Simulation summary

1. GaAl3O6 (R3), +2.4% biaxial strain in the (0001) plane: HSE06@PBE calculated band gap 5.67 eV; vs experimental value: GaAl3O6 (alloy, R-3c): band gap = 7.88 eV (film, XPS energy-loss onset)